HfZr2Ti2N5 [R3m], +0.75% biaxial strain in the (0001) plane / DFT-PBEsol / unit cell dimension a 3.143 Å / cell parameter along the c axis 37.98 Å / density ρ 8.077 g/cc / ⟨dNN⟩ 2.198 Å / distance from nitrogen to the closest atom in its first coordination shell 2.142 Å / d_max from N to its first coordination shell 2.286 Å
ZrTi3Si4 [#6], -3.6% [100] uniaxial strain / DFT-PBEsol / unit cell dimension a 4.874 Å / b 3.681 Å / cell parameter along the c axis 6.678 Å / density ρ 4.812 g/cc / ⟨dNN⟩ 2.472 Å / distance from titanium to the closest atom in its first coordination shell 2.513 Å
CaLaAuSi3 [#38] / DFT-r2SCAN / d_max from La to its first coordination shell 3.314 Å
BaSrHf2O6 [#38] / RPBE (remark: doubtful) / E_form -3.4 eV/atom
Cd3Hg3S5Se [#156], -2% biaxial strain parallel to (0001) / revPBE (remark: doubtful: the gap is so narrow that the bands may be crossed or inverted) / calculated VBM–CBM gap 0.1 eV
Ba2HgZnO4 [#123], -1% biaxial strain parallel to (001) / PBE+D3 / strain energy Es 1.782 meV atom⁻¹ / average in-plane normal stress (+ tensile, − compressive) -1.416 GPa
nevskite (BiSe) [#164] / PBE+D3(BJ) / volume per atom 29 Å³ per atom [measured: BiSe (Fm-3m): volume 26.87 Å³/atom (diffraction)]
Pb2GeSi5 [Cmm2] / DFT-r2SCAN / calculated VBM–CBM gap 0.0 eV
Cs2PbSnI6 [#83] / DFT-PBE / calculated VBM–CBM gap 0.6 eV [measured: CsPb0.5Sn0.5I3 (alloy, Pnma): band gap 1.34 eV (film, optical absorption)]
GaAlNP [#156], -1% [11-20] uniaxial strain / DFT-PBEsol / volume per atom 15 Å³ per atom
Cu3Ge [#187] / RPBE / volume per atom 14 Å³ per atom
Co [#225] / DFT-r2SCAN / stiffness matrix element C12 175.0 GPa / stiffness matrix element C44 164.8 GPa / largest local spin magnetic moment μ_spin 1.974 μB / Poisson's ratio (Voigt–Reuss–Hill average) 0.285 / longitudinal sound velocity vl (polycrystalline) 6.291 km s⁻¹ / S-wave velocity of the polycrystalline material 3.452 km s⁻¹ [measured: C12 160 GPa (298 K), C44 92 GPa (298 K), Poisson's ratio 0.337 (β (fcc), 298 K); Co (P63/mmc): longitudinal speed of sound 5.732 km/s, transverse speed of sound 3.1 km/s (293 K); Co (cubic close-packed (fcc), nanocrystalline, Fm-3m): ordered moment 1.8 μB (film, 21.6 nm, for Co, 300 K, SQUID magnetometry)]
GaAlPSb [#160] / MACE-MPA-0 (machine-learned potential) / incompressibility 65 GPa
γ-Nb4N3 [#139] / SCAN / volume per atom 12 Å³ per atom
rutile ZnF2 [#136], under +2.25% shear between [001] and [100] / PET-MAD-S 1.6+D3(BJ) (machine-learned potential) / strain energy Es 0.670 meV atom⁻¹ / shear stress τ 0.827 GPa
MnSeTe [P21/c], +2.4% uniaxial strain along [001], other dimensions held / PET-OMat-S (machine-learned potential) / strain energy Es 5.369 meV atom⁻¹ / σ (uniaxial, tension positive) 3.439 GPa
ZnTiIr2 [#225], -2.4% biaxial strain parallel to (111) / DFT-PBE (remark: doubtful) / DOS near EF (about ±0.2 eV) 0.098 states/eV per atom
MgPb [#12] / DFT-PBEsol / DOS near EF (about ±0.2 eV) 0.430 states/eV per atom / average electron speed at the Fermi level 9.343 10⁵ m/s
rock-salt HfC, under +3.38% shear between [001] and [110] / PET-MAD-S 1.6 (machine-learned potential) / strain energy Es 6.968 meV atom⁻¹ / shear stress τ 5.335 GPa
WS3 [#191] / DFT (LDA) / volume per atom 27 Å³ per atom
GeSc2Te4 [#119] / PET-MAD-S 1.6 (machine-learned potential) / softest optical mode frequency at q = 0 (negative if unstable) -69.91 1/cm
GeSi2O6 [#21] / optB88-vdW (remark: doubtful) / directional harmonic mean hole mass ⟨1/mh*⟩⁻¹ 3.089 m₀
NiAs-type NiSe, +1% biaxial strain parallel to (11-20) / DFT-PBE / calculated VBM–CBM gap 0.0 eV
Zr2Nb4C3 [#164] / PET-OMat-S (machine-learned potential) / E_form -0.5 eV/atom
TaVGe2 [R-3m] / PET-OMat-S (machine-learned potential) (remark: not the ground state) / softest optical mode frequency at q = 0 (negative if unstable) 116.7 1/cm
ScZn2Se3F [#187] / GW (G0W0 from PBE) / calculated VBM–CBM gap 1.9 eV
HfNbO4 [#18] / DFT-PBEsol / DOS near EF (about ±0.4 eV) 0.484 states/eV per atom
BaSrPt2As2 [#164], -3% axial strain along [11-20] at fixed cross-section / DFT-PBEsol / DOS near EF (about ±0.2 eV) 0.605 states/eV per atom / strain energy Es 11.60 meV atom⁻¹ / σ (uniaxial, tension positive) -5.101 GPa
IrNiSi2 [Pmn21], +2.25% shear strain between [100] and [001] / DFT-PBEsol / DOS near EF (about ±0.2 eV) 0.175 states/eV per atom / strain energy Es 2.467 meV atom⁻¹ / shear stress τ 2.667 GPa
RbTaO3 [R3m] / MACE-MPA-0 (machine-learned potential) / relative energy E_rel (reference: Amm2 structure) -0.02 meV atom⁻¹
LiCu [#221] / PW91 / DOS near EF (about ±0.2 eV) 0.304 states/eV per atom / average electron speed at the Fermi level 8.103 10⁵ m/s
Eu2Ag2Cd [#127] / PBE+U / volume per atom 29 Å³ per atom